DFT results

As measured, Al0.25Ga0.75N (alloy) has an optical gap of 4.2 eV (film, nanostructure, 10 K, approximate absorption edge, waveguide layer in GaN quantum dot heterostructure, photoluminescence excitation). HSE predicts that Ga3AlN4 in I-42m has a calculated VBM–CBM gap of 3.62 eV. Experimentally, TiSnO3 (R-3) has a band gap of 1.82 eV (powder, diffuse reflectance). r2SCANh gives ilmenite TiSnO3 a calculated VBM–CBM gap of 2.12 eV. r2SCAN+rVV10 gives ZnIn22SnO32 in P-42m a calculated VBM–CBM gap of 0.00 eV. HSE gives Tl2Se in R-3m a calculated VBM–CBM gap of 0.00 eV.